DFT results

Task: estimate the r²SCAN result for the (101) surface of Ti4GeSi [P4/mcc] (9.6 Å film).
Answer: mean distance to the nearest neighbour 2.581 Å, distance between the film's outermost nuclei 8.279 Å and shortest distance between two atoms 2.507 Å

Q: What does LAK give for the (010) BaN6 surface [P2_1/m] (10.8 Å thin film)?
A: The electron affinity is 1.16 eV.

Task: estimate the HISS+SOC result for a slab model of the (100) surface of BaNi2Si (thickness ≈ 10 Å, La substituted for the outermost Ba).
Answer: density of states within about 0.2 eV of the Fermi level 0.492 states/eV per atom

Task: estimate the GGA-PBEsol result for ScInAlN3 [C2/c].
Answer: lowest optical phonon at the zone centre (negative if imaginary) 43.41 cm⁻¹

Q: What does r²SCAN give for Ca2Mn2CuNiAs4 [I2_12_12_1]?
A: The density of states within about 0.4 eV of the Fermi level is 0.371 states/eV per atom, the spin polarisation near the Fermi level is 3.91 %, the largest spin moment on one atom is 3.988 μB and the energy of mixing from Ca2Cu3NiAs4 and Ca2Mn3NiAs4 in the P-4m2 structure is -13.47 meV/atom.

Q: What does GGA-PBEsol give for HfGeO4 [P4/nbm]?
A: The volume is 10.1 Å³ per atom.
Experiment gives HfGeO4 (I41/a) a volume of 10.34 Å³/atom (diffraction).

Q: What does r²SCAN give for Ga substituting for Pb (site 1 of 6) in Pb6SSe2Te3 [P3m1] (1 in 18) (remark: doubtful: a missing or small moment may come from starting with too little spin, or none)?
A: The substitution energy is 1.31 eV.

Task: estimate the rVV10 result for Cd3HgS2SeTe [Amm2].
Answer: computed band gap 0.00 eV

Q: What does GGA-PBEsol give for a Fe substitutional on Mn (site 2 of 2) in Mn6GaGe [P-6m2] (1 of 18 replaced) (remark: doubtful: the cells may be in different spin or electronic states, so their differences needn't come from the stated change)?
A: The density of states within about 0.4 eV of the Fermi level is 1.134 states/eV per atom, the spin polarisation near the Fermi level is 26.64 %, the net spin moment of the cell is 20.36 μB and the largest spin moment on one atom is 2.102 μB.

Q: What does r²SCAN+D3(BJ) give for a two-dimensional crystal of TiTe2 [R-3m] (1-layer slab)?
A: The mean distance to the nearest neighbour is 2.768 Å, the height between the outermost atoms is 3.430 Å and the lattice constant a is 3.762 Å.

Task: estimate the GGA-PBEsol result for the (001) MnSi2 surface [I4/mmm] (7.3 Å thin film).
Answer: net moment 0.01 μB per atom

Q: What does GGA-PBEsol give for a neutral Si antisite on the Mn site (next to 11 Mn and 1 Si) in Mn8Si [I4/mmm] (27-atom host supercell, Mn-rich regime) (remark: doubtful)?
A: The defect formation energy is 0.34 eV.

Task: estimate the r²SCAN result for a Cd substitutional on Zn in La2PdZnO6 [R-3] (1 of 4 replaced).
Answer: computed widest gap near the Fermi level 1.642 eV and computed gap between filled and empty levels 1.642 eV

Q: What does HSE06 give for L12 Fe3Pd?
A: The net moment is 2.38 μB per atom.

Task: estimate the MS-PBEl result for LaY5Sb3As3 [Cm] (remark: doubtful: it includes the strain energy of another functional's geometry).
Answer: energy of mixing from LaY5Sb6 and LaY5As6 in the C2/m structure 27.86 meV/atom

Q: What does r²SCAN give for Ni2Cu [C2/c]?
A: The volume is 10.8 Å³ per atom.